Simulation summary

At the WC level, GaAlAsSb in Pmm2 (-1.5% biaxial strain in the (001) plane) (remark: doubtful: the gap is so narrow that the bands may be crossed or inverted) shows a calculated bandgap of 0.09 eV.

According to vdW-DF3-opt1, Ca3SiO in Imma has a calculated bandgap of 0.00 eV. In the lab, it shows a band gap of 0.87 eV (powder, diffuse reflectance).

At the rMGGAC level, GaAlPSb in Pmm2 shows a calculated bandgap of 1.03 eV.

According to PBEsol+D3(BJ), AgSnF6 in P-1 (+3% biaxial strain in the (001) plane, other dimensions held) has a calculated bandgap of 0.00 eV.

At the HSE03 level, HgCdSSe in Pmm2 shows a calculated bandgap of 0.67 eV.

According to DFT-HSE06, LiCu2Ge in Fm-3m has a calculated bandgap of 0.00 eV.

At the HISS level, Ti2Se in P63/mmc (on the lattice of Ti2S) shows a calculated bandgap of 0.00 eV.

According to DFT (LDA), NaAsS2 in R-3m has a calculated bandgap of 1.04 eV. Experiment gives NaAsS2 (P21/c) a band gap of 2.23 eV.

According to rVV10, NbZr3 in Pmm2 has a calculated bandgap of 0.00 eV.

At the DFT-r2SCAN level, YZnNiPb2 in I-4m2 shows a calculated bandgap of 0.00 eV.

At the DFT-r2SCAN level, In3NP2 in Imm2 shows a calculated bandgap of 0.00 eV.

At the DFT-HSE06 level, SnGe4C in I-4m2 (at 2 GPa) shows a calculated bandgap of 0.00 eV.